Simulation summary

HSE06@PBE gives WMoTe4 (tungsten molybdenum telluride) [P-6m2, No. 187] a theoretical width of the largest electronic gap close to EF of 1.154 eV and a theoretical E_LUMO − E_HOMO of 1.154 eV.

As measured, Cd0.5Zn0.5S0.5Se0.5 (wurtzite, P63mc) has a band gap of 2.45 eV (film, 300 K, optical transmission). DFT (r2SCAN) predicts that CdSSeZn [P3m1, No. 156] has a theoretical width of the largest electronic gap close to EF of 1.484 eV and a theoretical E_LUMO − E_HOMO of 1.484 eV.

DFT-PBE gives Y_Ba in Ba4KOSb3 [Fmmm, No. 69] (1/16 substitution) a theoretical width of the largest electronic gap close to EF of 0.573 eV and a theoretical E_LUMO − E_HOMO of 0.000 eV.

As measured, CSi (P63mc) has a band gap of 3.3 eV (4H, approximate). DFT (r2SCAN) gives 4H-CSi a theoretical width of the largest electronic gap close to EF of 2.583 eV and a theoretical E_LUMO − E_HOMO of 2.583 eV.

vdW-DF-cx gives Al substituting for Zn (site 1 of 2) in CdZn2In2O6 [R3m] (1 in 8) a theoretical width of the largest electronic gap close to EF of 0.468 eV and a theoretical E_LUMO − E_HOMO of 0.000 eV.

DFT (r2SCAN) gives neutral V_S (next to 1 Ge and 2 Sn) in GeSSeSn [Pm, No. 6] (cell size N_atoms = 32) a theoretical width of the largest electronic gap close to EF of 0.564 eV and a theoretical E_LUMO − E_HOMO of 0.564 eV.

As measured, MgO (Fm-3m) has a band gap of 7.7 eV (direct, optical). DFT-PBEsol gives MgO (magnesium oxide) a theoretical width of the largest electronic gap close to EF of 4.414 eV and a theoretical E_LUMO − E_HOMO of 4.414 eV.

DFT-PBEsol gives S_As (next to 3 Al and 1 In) in Al2As3In3P2 [Cm, No. 8] (16.7% S substitution) a theoretical width of the largest electronic gap close to EF of 0.630 eV and a theoretical E_LUMO − E_HOMO of 0.000 eV.

HSE06@PBE gives Te_Cl in ClIRb2 [P4/mmm, No. 123] (1/8 substitution) a theoretical width of the largest electronic gap close to EF of 2.618 eV, a theoretical E_LUMO − E_HOMO of 1.564 eV, a total spin magnetic moment of the cell of 1 μ_B and a largest on-site spin moment of 0.305 μ_B.

In the lab, O2Zr (P21/c) shows a band gap of 5.5 eV. hybrid DFT (HSE06) gives monoclinic O2Zr [P2_1/c, No. 14] a theoretical width of the largest electronic gap close to EF of 5.201 eV and a theoretical E_LUMO − E_HOMO of 5.201 eV.

GFN1-xTB (tight binding) gives neutral Si_i in C2GeSi [P3m1, No. 156] (cell size N_atoms = 36) (remark: doubtful) a theoretical width of the largest electronic gap close to EF of 0.669 eV.

DFT-PBEsol predicts that a 2D sheet of GaInSSe has a theoretical width of the largest electronic gap close to EF of 1.371 eV and a theoretical E_LUMO − E_HOMO of 1.371 eV.